{"formula": "CeScI4", "sg": "P2/m", "xc": "r2SCAN+rVV10", "calculated band gap [eV]": 0.0}
{"formula": "SrB2O4", "sg": "Pbcn, orthorhombic", "xc": "HSE06", "calculated band gap [eV]": 6.8}
{"formula": "Na4PdGeO6", "sg": "C2, monoclinic", "xc": "HSE06", "calculated band gap [eV]": 3.3}
{"formula": "ZnCoPu2O8", "sg": "Cmmm, orthorhombic", "xc": "HSE06", "calculated band gap [eV]": 1.9}
{"formula": "RuRh2Pd2", "sg": "P-3m1, trigonal", "xc": "HSE06", "calculated band gap [eV]": 0.0}
{"formula": "La4CoZn", "sg": "F-43m", "xc": "r²SCAN", "calculated band gap [eV]": 0.0}
{"formula": "HfPd5Al4", "sg": "P4/mmm, tetragonal", "xc": "r²SCAN", "calculated band gap [eV]": 0.0}
{"formula": "FrLi2P", "sg": "Pmmn", "xc": "HSE06", "calculated band gap [eV]": 1.2}
{"formula": "InSnSb", "sg": "P3m1, trigonal", "xc": "HSE06", "calculated band gap [eV]": 0.0}
{"formula": "Pd2Pt8Ge", "sg": "C2/m", "xc": "HSE06", "calculated band gap [eV]": 0.0}
{"formula": "Ba2Ti6O11N2", "sg": "Cm", "xc": "HSE06", "calculated band gap [eV]": 3.2}
{"formula": "EuGe3I8", "sg": "P3m1", "xc": "r2SCAN+rVV10", "calculated band gap [eV]": 0.3}
{"formula": "cubic NaClO3", "xc": "r²SCAN", "calculated band gap [eV]": 6.2}
{"formula": "Fe5Ni6Zn", "sg": "Immm, orthorhombic", "xc": "r²SCAN", "calculated band gap [eV]": 0.0}
{"formula": "InCrTe2", "sg": "R3m", "xc": "r2SCAN+rVV10", "calculated band gap [eV]": 0.0}
{"formula": "ScRh2Ir", "sg": "Cmmm, orthorhombic", "xc": "HSE06", "calculated band gap [eV]": 0.0}
{"formula": "NaCuHfS3", "sg": "P21/m, monoclinic", "xc": "HSE06", "calculated band gap [eV]": 1.3, "expt.": "NaCuHfS3 (Pnma): band gap 1.5 eV (powder, diffuse reflectance)"}
{"formula": "AgPdAs2O7", "sg": "C2, monoclinic", "xc": "HSE06", "calculated band gap [eV]": 1.4}
{"formula": "Ca6As2NS", "sg": "P21/c, monoclinic", "xc": "HSE06", "calculated band gap [eV]": 0.0}
{"formula": "NaOsO4", "sg": "I41/a, tetragonal", "xc": "HSE06", "calculated band gap [eV]": 1.6}
{"formula": "MgMoF5", "sg": "P21/c, monoclinic", "xc": "HSE06", "calculated band gap [eV]": 4.0}
{"formula": "NaCd2CrF8", "sg": "Cmmm", "xc": "HSE06", "calculated band gap [eV]": 5.1}
{"formula": "Zr2CoCuSn2", "sg": "P3m1, trigonal", "xc": "r²SCAN", "calculated band gap [eV]": 0.0}
{"formula": "RbLiPtBr6", "sg": "P312, trigonal", "xc": "HSE06", "calculated band gap [eV]": 2.8}
{"formula": "Ca6RuO8", "sg": "Fm-3m, cubic", "xc": "HSE06", "calculated band gap [eV]": 2.1}
{"formula": "Ce2(SeO3)3", "sg": "Pnma", "xc": "HSE06", "calculated band gap [eV]": 3.9}
{"formula": "C13H11BrF3NO4", "sg": "P-1, triclinic", "xc": "HSE06", "calculated band gap [eV]": 4.3}
{"formula": "Cs2ThBr6", "sg": "P-3m1, trigonal", "xc": "HSE06", "calculated band gap [eV]": 5.2}
{"formula": "CsLiMnI4", "sg": "P21/m, monoclinic", "xc": "r2SCAN+U+rVV10", "calculated band gap [eV]": 3.4}
{"formula": "Nb3Mn8In", "sg": "Cm, monoclinic", "xc": "r²SCAN", "calculated band gap [eV]": 0.0}
{"formula": "Co(H2PO2)Cl·H2O", "sg": "Pbca, orthorhombic", "xc": "HSE06", "calculated band gap [eV]": 4.8}
{"formula": "Cs3NaNp2S6", "sg": "C2/m, monoclinic", "xc": "HSE06", "calculated band gap [eV]": 2.6}